DFT results

[r²SCAN] Ca2Bi2O7 (space group #74): volume = 14.2 Å³ per atom
[rev-vdW-DF2] SnHgSe2 (space group #160): volume = 30.7 Å³ per atom
[GGA-PBEsol] Ti2Sn (space group #63): volume = 17.8 Å³ per atom [observed: Ti2Sn (P63/mmc): volume = 17.81 Å³/atom (diffraction)]
[r²SCAN] RhNi2Te6 (space group #162): volume = 24.2 Å³ per atom
[EAM (force field)] Co6PdNi (space group #156): volume = 11.7 Å³ per atom
[r²SCAN] Cd5STeSe3 (space group #8): volume = 23.6 Å³ per atom
[PET-OMat-S (machine-learned potential)] Ag5Cu2 (space group #12): volume = 16.2 Å³ per atom
[MACE-MPA-0 (machine-learned potential)] Heusler NbCo2Al: volume = 13.0 Å³ per atom
[r²SCAN] Ba3Au4In2 (space group C2/m): volume = 29.5 Å³ per atom
[GGA-PBEsol] PtAg2Cu3 (space group Pmmm): volume = 13.8 Å³ per atom
[r2SCAN+D3(BJ)] LiSc2NbN4 (space group #42): volume = 10.8 Å³ per atom
[MACE-MPA-0 (machine-learned potential)] Pt2Pd3Cu (space group P4/mmm): volume = 14.9 Å³ per atom
[GGA-PBEsol] K2PdH3Cl (space group #38): volume = 18.2 Å³ per atom
[HISS] Hf3UN4 (space group #221): volume = 12.1 Å³ per atom
[r²SCAN] Pt7Ag4 (space group C2/m): volume = 15.9 Å³ per atom
[GGA-PBEsol] In4TeS3 (space group Pm): volume = 25.2 Å³ per atom